Task: estimate the DD-RSH-CAM result for Cr1 Cs1 F6 Rb2 (Fm-3m).
Answer: highest spin moment of any atom 2.650 Bohr magnetons

Q: What does LAK give for Bi on the Sn site (Bi<sub>Sn</sub>) in magnesium hexafluorostannate (R-3) (site fraction 1/4) (remark: doubtful: differences from other cells or methods may come from unequal k-meshes, smearings or other settings)?
A: The highest spin moment of any atom is 0.212 Bohr magnetons.

Task: estimate the hybrid DFT (HSE06) result for the (100) surface plane of Ca1 Fe2 P1 Si1 (I4mm) (3.9 Å slab).
Answer: highest spin moment of any atom 2.663 Bohr magnetons

Q: What does r2SCAN+rVV10 give for Cs1 F6 Fe1 Ga1 (P312)?
A: The highest spin moment of any atom is 3.606 Bohr magnetons.

Task: estimate the hybrid DFT (HSE06) result for S on the F site (S<sub>F</sub>) (site 2 of 3) in F7 Fr1 Y2 (Cmmm) (site fraction 1/21) (remark: doubtful).
Answer: highest spin moment of any atom 0.751 Bohr magnetons

Q: What does DFT (r2SCAN) give for the (0001) surface of Co2Pt3Ni (P-3m1) (6.4 Å film)?
A: The highest spin moment of any atom is 2.145 Bohr magnetons.

Task: estimate the hybrid DFT (HSE06) result for the (10-10) surface plane of F6 Mn1 Pt1 (R-3) (4.5 Å slab) (remark: not the ground state).
Answer: highest spin moment of any atom 3.755 Bohr magnetons

Task: estimate the DFT (PBEsol) result for Cd on the Na site (Cd<sub>Na</sub>) (5-fold site) in sodium manganese pyrophosphate (P-1) (site fraction 1/8).
Answer: highest spin moment of any atom 4.318 Bohr magnetons

Task: estimate the r2SCAN+rVV10 result for C on the B site (C<sub>B</sub>) (3-fold site) in B4 Cr1 Fe2 Mg1 (Pmmm) (site fraction 1/16).
Answer: highest spin moment of any atom 1.933 Bohr magnetons

Q: What does r2SCAN+rVV10 give for CoI2O6 (P21)?
A: The highest spin moment of any atom is 2.632 Bohr magnetons.

Q: What does HLE16 give for the (11-20) surface plane of Mn1 O6 Pb1 Te1 (P312) (10.2 Å slab) (remark: not the ground state)?
A: The highest spin moment of any atom is 3.403 Bohr magnetons.

Q: What does hybrid DFT (HSE06) give for the (010) surface plane of vanadium dioxide (P-1) (10.0 Å slab)?
A: The highest spin moment of any atom is 1.556 Bohr magnetons.

Q: What does DFT (PBEsol) give for the (110) surface plane of Co2 Sn1 Ti1 (P4/mmm) (4.3 Å slab)?
A: The highest spin moment of any atom is 0.000 Bohr magnetons.

Task: estimate the PBEsol+SOC result for manganese sesquioxide (Ia-3).
Answer: highest spin moment of any atom 3.754 Bohr magnetons and maximum absolute m<sub>orb</sub> over all atomic sites 0.016 Bohr magnetons
In the lab, Mn2O3 (Pbca) shows an ordered moment of 3.1 μB (for Mn, 2 K, neutron powder diffraction).

Task: estimate the DFT (r2SCAN) result for Cl4 Fe1 Pd1 (I-4).
Answer: highest spin moment of any atom 3.676 Bohr magnetons

Q: What does DFT (PBEsol) give for Br5 Cs2 F1 Re1 (I4mm) (remark: not the ground state)?
A: The highest spin moment of any atom is 1.510 Bohr magnetons.

Q: What does HSEsol give for scheelite gadolinium niobate?
A: The highest spin moment of any atom is 6.945 Bohr magnetons.

Task: estimate the EV93 result for alpha-copper(II) orthovanadate.
Answer: highest spin moment of any atom 0.622 Bohr magnetons

Task: estimate the mBEEF result for the (010) surface plane of Mg5 O6 V1 (C2/m) (13.4 Å slab).
Answer: highest spin moment of any atom 2.666 Bohr magnetons

Task: estimate the PBEsol+U result for O4 V1 Zr1 (P2/c).
Answer: highest spin moment of any atom 0.990 Bohr magnetons

Q: What does DFT (r2SCAN) give for cesium manganese tribromide (P6<sub>3</sub>/mmc) (remark: not the ground state)?
A: The highest spin moment of any atom is 4.600 Bohr magnetons and the element-resolved orbital moment for the most magnetic element is 0.013 Bohr magnetons.
In the lab, it shows an ordered moment of 3.5 μB (CsNiCl3 type, for Mn, 4.5 K).

Q: What does optB86b-vdW give for I6 V1 Zr1 (P-31m) (remark: not the ground state)?
A: The highest spin moment of any atom is 2.430 Bohr magnetons.

Q: What does vdW-DF2 give for Ac1 Cu1 F6 (R-3m)?
A: The highest spin moment of any atom is 1.099 Bohr magnetons.

Task: estimate the DFT (r2SCAN) result for Ge on the As site (Ge<sub>As</sub>) in As1 Na1 Rb2 (P6<sub>3</sub>/mmc) (site fraction 1/8) (remark: doubtful).
Answer: highest spin moment of any atom 0.454 Bohr magnetons